Calculated properties

Calculations on In2AlP3 (I4/mmm) (fixed In2AlAs3 cell) with BLYP yield a DOS within ~0.2 eV of EF of 0.549 states/eV per atom.
With PET-MAD-S 1.6 (machine-learned potential), we obtain for RbLiZrF6 (P312) a ΔEf of -3.69 eV per atom.
Calculations on L10 CoPt with SOGGA yield a DOS within ~0.2 eV of EF of 1.082 states/eV per atom, an average band velocity magnitude at EF of 3.894 10⁵ m/s, a spin polarization P close to the Fermi level of -60.87 % and a largest on-site spin moment of 1.799 Bohr magnetons. Experiment gives CoPt (P4/mmm) an ordered moment of 1.7 μB (for Co, on a powder).
With PET-OMat-S (machine-learned potential), we obtain for Cd2AuZn3 (R-3m) a ΔEf of -0.10 eV per atom.